First-principles data

## CrN2Ta (P3m1, #156)
MACE-MPA-0 (machine-learned potential) results
incompressibility: 210 GPa

## CdLa4OS6 (P63mc, #186)
PBE results
cell volume per atom: 22.8 Å^3/atom

## BiSbSeTe2, freestanding sheet, in-plane uniaxial ε = +3.2%, ⊥ shortest lattice translation
PBEsol results
valence band maximum below the vacuum level: 5.33 eV

## TaHf2C2Si (P3m1)
rev-vdW-DF2 results
density of states N(E) averaged over approximately EF ± 0.4 eV: 0.321 states/eV per atom

## AgCl3Li2 (Immm, #71), ε_biax = +2.4% in the (100) plane, all other strains zero
PBEsol results
CBM effective mass: 0.42 m0

## indium nitride (InN), uniaxially strained by +0.75% along [1-100]
LAK results
cell volume per atom: 16.3 Å^3/atom
experimental value: unstrained InN (P63mc): volume = 15.39 Å³/atom (diffraction)

## YBiIn2O6 (P-3m1)
SevenNet-l3i5 (machine-learned potential) results
elastic tensor component C44: 57.76 GPa
ν (Hill average): 0.335
polycrystalline longitudinal sound velocity: 5.355 km/s
shear sound speed (polycrystalline): 2.669 km/s
ΘD (elastic): 360.1 K

## CuPt-type As2GaIn, (0001) biaxial strain, ε = -2%
PBEsol results
length of lattice vector a: 4.073 Å
unit-cell edge length c: 20.65 Å
volumetric mass density: 5.615 g/cm3
mean distance to the closest neighbouring atom: 2.482 Å
shortest bond length from Ga to its first coordination sphere: 2.442 Å
longest Ga–X distance (X = first-shell neighbor): 2.480 Å

## F5LiRb4 (R-3m, #166)
SevenNet-0 (machine-learned potential) results
elastic tensor component C11: -5.91 GPa
elastic tensor component C12: 58.13 GPa
elastic tensor component C13: 18.67 GPa
elastic tensor component C33: 45.69 GPa
elastic tensor component C44: 12.82 GPa

## CdSeTeZn (P3m1, #156)
LDA results
cell volume per atom: 26.8 Å^3/atom

## WReS2Se2 (P-6m2), -0.8% biaxial strain in the (11-20) plane
rev-vdW-DF2 results
density of states N(E) averaged over approximately EF ± 0.2 eV: 0.360 states/eV per atom

## C4Hf3Ta3 (P3m1, #156)
PBE results
theoretical Eg: 0.00 eV

## gallium telluride (GaTe) (R3m, #160)
HSE06@PBE results
theoretical Eg: 0.49 eV
experimental value: GaTe (monoclinic layered, C2/m): band gap = 1.66 eV (photoluminescence)

## In2S6Zn3 (P3m1, #156), [1-100] axis strained by +2.25%, remaining dimensions unchanged
PET-OMat-S+D3(BJ) (machine-learned potential) results
strain energy Es: 3.456 meV/atom
longitudinal stress in uniaxial tension (+) or compression (−): 2.216 GPa

## rhombohedral Cr2Se3 (R-3)
PBEsol results
remark: doubtful: it includes the strain energy of another functional's geometry
ΔEf: -0.46 eV/atom
experimental value: Cr2Se3 (γ): formation enthalpy = -246.7 kJ/mol (298 K)

## C2GePb (P-4m2, #115)
PBEsol results
elastic tensor component C13: 95.13 GPa
elastic tensor component C33: 224.9 GPa
elastic tensor component C44: 117.0 GPa
ν (Hill average): 0.225
polycrystalline longitudinal sound velocity: 5.551 km/s
shear sound speed (polycrystalline): 3.305 km/s

## As2BaCu2 (I4/mmm, #139)
r2SCAN results
density of states N(E) averaged over approximately EF ± 0.2 eV: 0.440 states/eV per atom

## MoN2W (P3m1, #156)
PBEsol results
density of states N(E) averaged over approximately EF ± 0.2 eV: 0.339 states/eV per atom

## NiPtRu2Si8 (R3m, #160)
r2SCAN results
cell volume per atom: 14.7 Å^3/atom

## NbO6Sr2Ti (P4/mmm, #123), uniaxially strained by -1.6% along [100]
MACE-MPA-0 (machine-learned potential) results
strain energy Es: 3.144 meV/atom
longitudinal stress in uniaxial tension (+) or compression (−): -4.970 GPa

## lonsdaleite germanium, uniaxially strained by -2.25% along [11-20]
PBEsol results
cell volume per atom: 22.4 Å^3/atom
experimental value: unstrained Ge (Fd-3m): volume = 22.63 Å³/atom (diffraction)

## ZnSnSi2O7 (C2)
LDA results
CBM effective mass: 0.38 m0

## C2HfTa (Cm, #8), (001) biaxial strain, ε = -3%
LDA results
density of states N(E) averaged over approximately EF ± 0.4 eV: 0.254 states/eV per atom

## C3TaTiV (P3m1, #156)
PBEsol results
density of states N(E) averaged over approximately EF ± 0.2 eV: 0.333 states/eV per atom
Drude plasma energy ħω_p averaged over directions: 4.580 eV
free-carrier plasma energy in the ab plane: 4.673 eV
Drude ħω_p (c-axis component): 4.387 eV
directionally averaged resistivity–mean free path product: 11.88 10⁻¹⁶ Ω m²
ρ0λ within the basal plane: 11.45 10⁻¹⁶ Ω m²

## Ag3AsO3 (R3c, #161), (0001) biaxial strain, ε = +1%
PBEsol results
remark: doubtful: the k-points may have missed a band edge, or a crossing of bands
CBM effective mass: 1.44 m0

## HAlO2 (Pa-3), started as Pa-3
PBEsol results
mean electronic dielectric constant ε∞: 3.442

## CdS2Zn (R3m, #160)
PBEsol results
Voigt–Reuss–Hill shear modulus: 23.98 GPa
E_Hill: 64.34 GPa
elastic tensor component C11: 102.2 GPa
elastic tensor component C12: 48.38 GPa
elastic tensor component C13: 46.84 GPa

## buetschliite (C2CaK2O6)
PBEsol results
length of lattice vector a: 5.377 Å
unit-cell edge length c: 18.00 Å
volumetric mass density: 2.635 g/cm3
mean distance to the closest neighbouring atom: 1.665 Å
shortest bond length from O to its first coordination sphere: 1.296 Å
longest O–X distance (X = first-shell neighbor): 1.296 Å
experimental value: a = 5.387, c = 18.16 Å (diffraction), density = 2.61 g/cm³ (bütschliite, X-ray density)

## chalcopyrite zinc silicon phosphide
PBE results
volumetric mass density: 3.336 g/cm3
mean distance to the closest neighbouring atom: 2.299 Å
length of lattice vector a: 5.419 Å
unit-cell edge length c: 10.54 Å
mean distance between the silicon site and the 4 closest atoms: 2.272 Å
experimental value: density = 3.39 g/cm³ (X-ray), a = 5.4, c = 10.441 Å (chalcopyrite, 298 K)

## C2Cr3N (P-62m, #189)
PBE results
remark: doubtful
cell volume per atom: 8.2 Å^3/atom

## Pb2SSe (R-3m, #166), ε_biax = +1.5% in the (0001) plane, all other strains zero
LDA results
theoretical Eg: 0.35 eV
experimental value: unstrained PbS0.5Se0.5 (alloy, Fm-3m): band gap = 0.33 eV (300 K)

## NaO (Immm)
PBEsol results
mh* (harmonic average over directions): 2.834 m0